Calculated properties

According to r²SCAN, BaSrSc4O8 (P-31m, #162) has an electron effective mass m* of 0.47 m₀.
According to LAK, NaSbTe2 (Amm2) (P1 order with 50% unlike pairs) has an electron effective mass m* of 0.17 m₀.
At the HSE06+D3 level, C7H8N4S (P2_1, #4) shows an average volume per atom of 10.2 Å³/atom. Measurements on it find a volume of 10.49 Å³/atom (296 K, diffraction).
According to mBJ, SrLa2PbO6 (R-3, #148) has an electron effective mass m* of 0.86 m₀.
At the r²SCAN level, Sr2Rh4NiBi3 (P-4m2) (on the lattice of Sr2Rh4NiSb3) shows a calculated bandgap energy of 0.00 eV.
According to HSE, GeSbF5 (P1, #1) has a calculated bandgap energy of 5.58 eV.
According to SOGGA11, Sr4TiCoO8 (Cmmm, #65) (under 12 GPa) has a magnetic moment per atom of 0.07 Bohr magnetons per atom.
According to GGA-PBEsol, Hf3V4N7 (C2/m, #12) has an average volume per atom of 10.0 Å³/atom.
According to r²SCAN, CoPd2Ni3GeSi5 (Pmm2, #25) has a D(E) averaged from about 0.4 eV below to about 0.4 eV above E_F of 0.283 states/eV per atom.
At the HSE level, Tm2PdPtBi2 (P-4m2, #115) shows a magnetic moment per atom of 0.67 Bohr magnetons per atom.
According to r2SCAN+rVV10, C6H10INO2 (P-1, #2) has an average volume per atom of 9.8 Å³/atom. Measurements on C6H10INO2 (P-1) find a volume of 10.57 Å³/atom (293 K, diffraction).
At the HSE06+D3(BJ) level, AsFCl2 (Cm, #8) (under 2 GPa) shows a calculated lowest direct band-gap energy E_dir of 4.349 eV and a hole effective mass m_h* harmonically averaged over directions of 1.360 m₀.
According to MACE-MPA-0 (machine-learned potential), HgPbS2 (P-4m2, #115) has an elastic constant C11 of 43.94 GPa, an elastic constant C12 of 26.57 GPa, an elastic constant C13 of 31.43 GPa, an elastic constant C33 of 40.90 GPa and an elastic constant C44 of -20.25 GPa.
According to r2SCAN+D3(BJ)-ATM, C4H5IN2O (P-1, #2) has a hole effective mass m_h* harmonically averaged over directions of 3.249 m₀.
At the r²SCAN level, CuBS2 (P2_1, #4) (+1.5% strain applied along the [001] axis) (remark: doubtful) shows a hole effective mass m_h* harmonically averaged over directions of 1.624 m₀.
At the LDA level, Sc2Ni6B (Fm-3m, #225) shows an average volume per atom of 11.2 Å³/atom.